Simulation summary

| Compound | Symmetry | System | Functional | Remark | Result | experiment |
|---|---|---|---|---|---|---|
| BiTeCl (bismuth tellurochloride) | No. 186 | 2D sheet, 4 layers | PBE+D3(BJ) | doubtful | work function Φ 3.95 eV | BiTeCl (P63mc): work function = 6.2 eV ((001) face, 300 K, secondary photoelectron cutoff) |
| Bi3SbTe6 | - | neutral tellurium vacancy (site 1 of 6) in a sheet, 20-atom cell | optB88-vdW | - | ionisation energy 4.97 eV | - |
| GeMoSi5W2(010) slab | No. 8 | 4.6 Å film | PET-OMAD-S (machine-learned potential) | - | surface energy σ 2.12 J/m^2 | - |
| Au2P3 | No. 12 | - | r²SCAN | - | a 5.887 Å; unit-cell parameter b 14.44 Å; cell parameter along the c axis 4.730 Å | a = 5.863, b = 14.439, c = 4.674 Å (X-ray diffraction, on the paper's own axes) |
| ordered W0.6Mo0.4(001) slab | No. 12 | 5.0 Å film | PBEsol | - | near-Fermi-level density of states (DOS, window half-width ≈ 0.2 eV) 0.982 states/eV per atom | - |
| SnSSe | P21/m | sheet, 1 layer | LDA | - | theoretical band gap Eg 0.88 eV | SnSSe (alloy, P-3m1): band gap = 1.59 eV (nanostructure, diffuse reflectance) |
| GeN4Si2 | No. 6 | neutral nitrogen vacancy (site 5 of 8), 28-atom cell | PBEsol | doubtful | total spin magnetic moment of the cell 0.247 μB; highest spin moment of any atom 0.035 μB | - |
| zinc-blende InSb | F-43m | Se substituting for Sb, 1 in 16 | PBEsol | doubtful | energy of substitution -0.21 eV | - |
| CN4Nb4 | No. 87 | - | PBE | - | density 6.974 g/cc; mean NN distance 2.111 Å; a 7.027 Å; cell parameter along the c axis 4.240 Å; mean interatomic distance between nitrogen and its 4 nearest neighbouring atoms 2.167 Å; mean interatomic distance between carbon and its 4 nearest neighbouring atoms 2.094 Å | - |
| ordered Mg0.8Zn0.1Cd0.1O | No. 12 | - | SCAN | doubtful: it includes the strain energy of another functional's geometry | ΔHf -2.70 eV/atom | - |
| BrLiO4 | - | sulfur incorporated on the bromine sublattice in a sheet, 1 in 4 | PBEsol | doubtful | energy of substitution -6.15 eV | - |
| BN | P-6m2 | sheet, 2 layers | LDA | doubtful | conduction band minimum below the vacuum level 1.78 eV | BN (cubic, F-43m): electron affinity = -0.3 eV |
| MgRuSn4 | I4/mcm | Ag substituting for Mg, 1 in 4 | PET-MAD-S 1.6 (machine-learned potential) | - | energy of substitution 0.73 eV | - |
| Ni4Si3Ge | Pm | - | r²SCAN | doubtful: it includes the strain energy of another functional's geometry | ΔHf -0.41 eV/atom | - |
| P4Sr3 | No. 43 | - | PBEsol | - | cell volume per atom 25.1 Å^3/atom | volume = 25.90 Å³/atom (diffraction) |
| ordered Sc0.5Al0.25In0.25N | No. 25 | - | PBEsol | - | ω_max(Γ) of the simulation cell 659.3 cm^-1 | - |